DFT results

Br3Cl7Cs10 (No. 65) | GGA-PBE | formation enthalpy: -1.89 eV atom⁻¹
F12Fe3K4 (No. 166) | r2SCAN+U | theoretical density: 3.44 g/cm^3 | energy relative to the most stable decomposition products: -6 meV atom⁻¹
Cr3Li5O8 (No. 1), gap: HSE06, wavelength: 589, thickness: 500 | r2SCAN+U with independent particles and HSE06's gap, where absorption reaches 1 per μm | absorption onset (α = 1 μm⁻¹): 1.83 eV
SrMn2O4 (Ama2) | r2SCAN+rVV10 | largest local moment: 3.16 Bohr magnetons | magnetization: 0.00 T | ferromagnetic stabilization energy relative to the lowest competing magnetic order: -46 meV per magnetic atom
Sr(ClO4)2 (C2/m) | r2SCAN meta-GGA | volume per atom: 12.8 Å3/atom; vs expt.: Sr(ClO4)2 (Pbca): volume 14.79 Å³/atom (298 K, diffraction)
As5BiGe2Si2 (No. 164) | r2SCAN+rVV10 | theoretical density: 5.23 g/cm^3 | energy relative to the most stable decomposition products: 63 meV atom⁻¹ | atomisation energy per atom: 3.58 eV atom⁻¹
calcium orthovanadate (Ca3V2O8) (No. 12) | r2SCAN meta-GGA | theoretical density: 3.46 g/cm^3 | energy relative to the most stable decomposition products: 0 meV atom⁻¹ | atomisation energy per atom: 6.02 eV atom⁻¹; vs expt.: Ca3V2O8 (II, trigonal, R3c): density 3.172 g/cm³
S6ScTb3 (No. 146) | r2SCAN meta-GGA | volume per atom: 24.4 Å3/atom
Cl3HgTl (No. 221) | r2SCAN+rVV10 | rigidity modulus: 12 GPa | elastic modulus: 32 GPa
dithallium tritelluride (Tl2Te3) (No. 15) | r2SCAN meta-GGA | clamped-ion permittivity ε∞ computed with the r2SCAN functional: 17.78
SSb2Te2 (No. 164) | r2SCAN+rVV10 | volume per atom: 30.2 Å3/atom
WCl3 (R-3) | r2SCAN+U+rVV10 | volume per atom: 24.0 Å3/atom